Benchmark for Nb5As3 (Pnma)

Volume
- measured: 16.90 Å³/atom (diffraction)
- calculated, DFT (r2SCAN): 17.07 Å³/atom

Density
- measured: 8.46 g/cm³ (Hf5As3 type, X-ray density, X-ray diffraction)
- calculated, DFT (r2SCAN): 8.38 g/cm³